Compound & Symmetry & System & measured & Theory & Remark & Computed minimum direct band gap [eV] \\
\hline
Ga2AlAs3 & Cm & - & - & HSE06@PBE & - & 1.500 \\
SrTe2 & Pa-3 & (001) surface, 15.9 Å film & - & HSE06@PBE & - & 2.342 \\
nantokite (CuCl) & - & (110) face, 11.5 Å thick & bulk CuCl (F-43m): band gap 3.3 eV (at the zone centre) & LDA & doubtful: the cells may differ in a second way, such as a distortion that only some of them made, so their differences needn't come from the stated change & 1.555 \\
In3AsSb2 & I-4m2 & (100) surface, 9.0 Å film & - & GGA-PBEsol & - & 0.603 \\
LiBiCl$_{2}$Br$_{2}$ & #65 & sheet, 5 ML & - & PBE+D3(BJ) & - & 2.900 \\
ordered Mg$_{0.5}$Zn$_{0.5}$Se(11-20) slab & #156 & 10.2 Å thick & - & HSE06@PBE & - & 3.270 \\
beta-GaSe & #194 & sheet, 2 ML & bulk GaSe (P63/mmc): smallest direct gap 1.97 eV (powder, diffuse reflectance) & optB86b-vdW & - & 1.509 \\
Ga2PAs & P3m1 & (11-20) surface, 5.9 Å film & GaP0.5As0.5 (alloy, F-43m): smallest direct gap 2.04 eV (polycrystal, 1e+17 carriers per cm³, 300 K, electroreflectance) & HSE06@PBE & - & 2.017 \\
wurtzite BN(11-20) slab & - & 12.8 Å thick & BN (hexagonal (h-BN), P63/mmc): smallest direct gap 6.45 eV (film, doped, 300 K, photocurrent excitation spectroscopy) & GGA-PBE & - & 4.328 \\
BaSrF4 & R-3m & (11-20) surface, 4.3 Å film & - & HSE06@PBE & - & 7.735 \\
ordered ZnS$_{0.5}$Se$_{0.5}$(11-20) slab & #156 & 3.9 Å thick & - & r²SCAN & - & 3.374 \\
2H-WTe$_{2}$ & #194 & - & - & PBE0@PBE & - & 2.173 \\
Mg$_{2}$ZnO$_{3}$(001) slab & #71 & 18.1 Å thick & - & GGA-PBEsol & - & 1.443 \\
CdSiP$_{2}$ & - & (11-20) film, roughly 8 angstroms thick, using the ordered phase's crystallographic axes, outermost phosphorus atoms replaced by arsenic & - & GGA-PBE & - & 0.691 \\
K4BePAs & R3m & (11-20) surface, 8.5 Å film & - & RPBE+D3 & - & 0.237 \\
anatase (TiO$_{2}$) & - & (110) face, 5.3 Å thick & bulk TiO2 (anatase, I41/amd): smallest direct gap 3.5 eV & HSE & - & 4.455 \\
ordered Hg$_{0.5}$Zn$_{0.5}$S & #156 & - & - & HSEsol & - & 1.391 \\
marcasite-type OsP$_{2}$(010) slab & - & 11.8 Å thick & - & HSE & - & 1.314 \\
PbZnPF & P4/nmm & (100) surface, 7.9 Å film & - & GLLB-SC & - & 2.313 \\
alpha-MgCl2 & R-3m & - & band gap 9.2 eV & LDA (VWN) & - & 5.199 \\
CrO$_{6}$Te & Pm & freestanding sheet, 2 layers & - & HSE & doubtful & 1.899 \\
Al3PAsSb & Cm & (010) surface, 6.1 Å film & - & HSE06@PBE & - & 0.925 \\
NaCl-type SrS & - & - & smallest direct gap 4.83 eV (NaCl structure, 2 K, at X) & HSE & - & 4.001 \\
Sb$_{2}$POCl(100) slab & #129 & 7.8 Å thick & - & GGA-PBEsol & - & 0.638 \\
wurtzite AlSb & P63mc & - & AlSb (zincblende, F-43m): smallest direct gap 2.3 eV (0 K, at zone centre) & PBE+D3(BJ) & - & 0.939 \\
In$_{3}$PAsSb(100) slab & #44 & 10.9 Å thick & - & HSE & - & 1.136 \\
TiSnS$_{4}$ & #12 & sheet, layer count 1 & - & r2SCAN+rVV10 & - & 0.974 \\
ordered ZnS$_{0.5}$Te$_{0.5}$(11-20) slab & #160 & 6.1 Å thick & - & revTPSS & - & 2.022 \\
CdScInO$_{4}$(11-20) slab & #160 & 7.0 Å thick & - & GGA-PBE & - & 1.525 \\
BaSr$_{2}$O$_{3}$ & #164 & - & - & HSE06@PBE & - & 4.286 \\
4H-SnS$_{2}$ & - & - & SnS2 (CdI2 type, P-3m1): smallest direct gap 2.88 eV (single crystal, forbidden direct transitions, optical absorption) & HSE06@PBE & - & 2.189 \\
ordered Sc$_{0.5}$Al$_{0.5}$N & #123 & - & - & HSE & - & 1.765 \\